First-principles data

LiHV2O6 in R3 by PBE -> electron effective mass 2.32 m_e
Bi2TiAlO6 in P4/mmm, tetragonal by rSCAN -> density of states within about 0.2 eV of the Fermi level 0.297 states/eV per atom
beta-Mg2P2O7 in C2/m, -1.6% biaxial strain in the (001) plane by PBEsol -> longest distance from P to its first shell of neighbours 1.573 Å, strain normal to the (001) plane 1.385 %
2H-lead diiodide by PBE0 -> calculated smallest direct gap 3.503 eV [measured: band gap 2.5 eV (earlier measurements by other methods)]
HfTiTaN3 in P-3m1, P-3m1 order with 33% unlike pairs by PBE -> calculated band gap 0.0 eV
BiSb3Te6, 2D form, +0.5% in-plane biaxial strain by PBE+D3(BJ) (remark: doubtful) -> hole mass (harmonic mean over directions) 0.443 m_e
TiSnTe4 in P3m1 by LDA -> density of states within about 0.2 eV of the Fermi level 0.615 states/eV per atom
NaAsS2 in R-3m, rhombohedral, under an applied pressure of 4.5 GPa by PBEsol -> bulk modulus 73 GPa
InSbSe3, 2D form, at the lattice parameters of BiSbSe3 by HSEsol -> calculated smallest direct gap 1.564 eV
PdAu in Pm-3m, cubic by PBEsol -> bulk modulus 185 GPa
SnSiO4 in P2, monoclinic by PBEsol -> electron effective mass 0.46 m_e
cubic perovskite BiGaO3 by PBE -> Poisson's ratio (Hill average) 0.279, longitudinal speed of sound in a polycrystal 5.646 km/s, transverse speed of sound in a polycrystal 3.127 km/s, elastic Debye temperature 454.8 K
CoAgSn2 in P-3m1, trigonal by AM05+SOC -> density of states within about 0.2 eV of the Fermi level 0.650 states/eV per atom, mean Fermi velocity 5.297 10⁵ m/s
aluminium oxide (Al2O3) in R-3, rhombohedral by MACE-MPA-0+D3(BJ) (machine-learned potential) -> volume 9 Å³/atom [measured: Al2O3 (R-3c): volume 8.47 Å³/atom (diffraction)]
BaSrHfTiO6 in Pmmm, orthorhombic by PBE -> formation energy -3.2 eV/atom
V2SSe3 in P-3m1, trigonal by PBE+D3(BJ) -> bulk modulus 49 GPa
Ni4SiGe3 in Pm, monoclinic by PBEsol -> density of states within about 0.2 eV of the Fermi level 0.296 states/eV per atom
SrCaGe in Pnma, orthorhombic by PBE -> volume 31 Å³/atom [measured: volume 30.77 Å³/atom (diffraction)]
niobium phosphide (NbP) in I4_1md, tetragonal by MACE-MPA-0 (machine-learned potential) -> bulk modulus 202 GPa [measured: bulk modulus 207 GPa (synchrotron XRD in a diamond anvil cell)]
Zn2SnGeO6 in R3, rhombohedral, +1% biaxial strain parallel to (0001) by rigid-ion Morse (force field) -> energy relative to the unstrained cell 2.486 meV/atom, mean in-plane stress, positive in tension 3.847 GPa
lead monoxide (PbO) in Cmc2_1, orthorhombic, at the lattice parameters of SnO by LDA -> electron effective mass 0.26 m_e
NiAs-type MoN in P63/mmc by WC -> density of states within about 0.2 eV of the Fermi level 0.806 states/eV per atom, mean Fermi velocity 3.614 10⁵ m/s
Cd6S2SeTe3 in Cm, monoclinic, +1% biaxial strain parallel to (001) by HSE06@PBE -> calculated band gap 1.4 eV
D022 VNi3, under an applied pressure of 16 GPa by PBE -> resistivity times mean free path, ρλ (in the basal plane) 11.35 10⁻¹⁶ Ω m², resistivity times mean free path, ρλ (along c) 11.60 10⁻¹⁶ Ω m²